DFT results

tetragonal CaRuBN (P4/nmm) by HSE03 → density of electronic states g(E) within roughly 0.4 eV on either side of the Fermi level 0.407 states/eV per atom
kagome FeGe by HSE06 → total spin moment per cell 47.16 μB, largest local magnetic moment (spin contribution) 2.823 μB; vs observed: ordered moment 1.67 μB (hexagonal, for Fe, 4.2 K)
tetragonal scandium germanide ScGe(001) surface (I4_1/amd), 10.0 Å film by PET-OMAD-S (machine-learned potential) → specific surface energy 1.1 J/m²
hexagonal intermetallic LaPt2Al3 (P6/mmm), neutral Vac_Pt, 36-atom cell, from the pure elements by rev-vdW-DF2 (remark: doubtful: it includes the strain energy of another functional's geometry) → energy of formation 2.1 eV
AuSnSb (P3m1), neutral Sb vacancy, 27-atom cell, from the pure elements by r2SCAN → energy of formation 0.8 eV
AgOF, film, in (010) orientation,, about 10 Å thick (on the ordered crystal's own axes) by PBEsol (remark: doubtful: the cell's symmetry or starting geometry may have kept it from a lower structure) → electron affinity (EA) 5.4 eV
CrMn2Si (P4/mmm), (110) surface, 5.9 Å film by PBEsol (remark: doubtful) → magnetization M 0.3 μ_B/atom
PdCu6 (R-3m), Zn substituting for Cu (site 3 of 3), 1 in 24 by HSE06 → substitution energy E_sub -0.5 eV
monoclinic Sr2Sn2Se3S (Cm) by r2SCAN → E_form -1.4 eV atom⁻¹
monoclinic BiAlB2O6 (C2) by HSE06 → calculated max. energy gap near EF 5.637 eV, calculated highest occupied to lowest unoccupied eigenvalue gap 5.637 eV
tetragonal cadmium mercury telluride Cd3HgTe4 (I-42m), Bi_Te, 1 in 16 by LDA (remark: doubtful) → total spin moment per cell 0.212 μB, largest local magnetic moment (spin contribution) 0.077 μB
tetragonal intermetallic NbV2Mo (P4/mmm) by PET-OMAD-S (machine-learned potential) → minimum optical phonon frequency ω_min at the Γ point (imaginary modes negative) 123.3 cm^-1
trigonal niobium vanadium iodide NbVI6 (P-31m), neutral Va_I, 24-atom cell by r2SCAN0 → total spin moment per cell 5 μB, largest local magnetic moment (spin contribution) 2.602 μB
tetragonal manganese nitride Mn3N2 (I4/mmm), Se_N, 1 in 16 by AM05 → density of electronic states g(E) within roughly 0.4 eV on either side of the Fermi level 0.687 states/eV per atom, electron spin polarization in an energy window around EF -4.07 %, total spin moment per cell 2.528 μB, largest local magnetic moment (spin contribution) 2.971 μB
tetragonal lanthanum zinc rhodium germanide LaZnRhGe2(100) surface (I-4m2), 6.2 Å film by optB88-vdW → work function 3.9 eV
rhombohedral Sb2SSe2 (R3m), isolated sheet, 1 layer by PBEsol+D3 → calculated band gap 0.6 eV; vs observed: Sb2SSe2 (alloy, Pnma): band gap 1.25 eV (nanostructure, optical absorption)
monoclinic TlHfS2F(100) surface (P2_1/m), 15.0 Å film by LDA (remark: doubtful: it includes the strain energy of another functional's geometry) → specific surface energy 0.2 J/m²
CaPtGa2 (Cmcm), (010) surface, 10.1 Å film by WC → work function 2.3 eV
orthorhombic B3P2As (Pmm2), Si_B (site 2 of 4), 1 in 12 by r2SCAN → cell parameter a 3.309 Å, length of lattice vector b 9.984 Å, unit-cell parameter c 4.641 Å, doped-site bond distance d_avg, averaged over the 4 nearest neighbours 2.210 Å, relative change in mean atomic volume 3.930 %
orthorhombic platinum silicide PtSi2 (Pnnm) by MACE-MPA-0 (machine-learned potential) → average volume per atom 16 Å³ per atom
orthorhombic Ti2Ni2GeSi(010) surface (Pmc2_1), 21.1 Å film by r2SCAN-L → work function 3.9 eV
monoclinic intermetallic NbMoAl6(010) surface (C2/m), 9.7 Å film by LDA (remark: doubtful: it includes the strain energy of another functional's geometry) → specific surface energy 2.1 J/m²
V2CS2 (P-3m1), sheet, 1 layer by r2SCAN+D3(BJ) → work function 5.6 eV
tetragonal intermetallic FeRh2Al3 (P4/mmm), neutral Vac_Fe, 24-atom cell by WC → density of electronic states g(E) within roughly 0.4 eV on either side of the Fermi level 0.418 states/eV per atom
rhombohedral barium bismuth oxide BaBiO3 (R3) by DD-r2SCANH → calculated max. energy gap near EF 3.460 eV, calculated highest occupied to lowest unoccupied eigenvalue gap 3.460 eV
cubic Rb3OI (Pm-3m), Se_I, 1 in 8 by r2SCAN+D4 → substitution energy E_sub 0.9 eV
tetragonal intermetallic ScHfCoZn(110) surface (P4mm), 9.0 Å film by r2SCAN+rVV10 → work function 4.1 eV
monoclinic titanium platinum nickel silicide TiPt4Ni3Si8 (Pm), Au_Pt (site 2 of 4), 1 in 8 by r2SCAN → substitution energy E_sub 1.7 eV
tetragonal intermetallic Fe4Al3(001) surface (I4/mmm), 9.8 Å film by HSE06 (remark: doubtful) → electron spin polarization in an energy window around EF -44.27 %
orthorhombic nickel titanium oxide NiTi2O5 (Cmcm), N_O (next to 1 Ni and 3 Ti), 1 in 30 by r2SCAN → total spin moment per cell 11 μB, largest local magnetic moment (spin contribution) 1.651 μB
Bi5SbS3Te6, neutral S vacancy (site 2 of 3) in a sheet, 30-atom cell, from the pure elements by PET-OMat-S+D3(BJ) (machine-learned potential) → energy of formation 1.7 eV
KNaLaNbO5 (P4/nmm), (100) surface, 5.8 Å film by PBEsol → specific surface energy 0.8 J/m²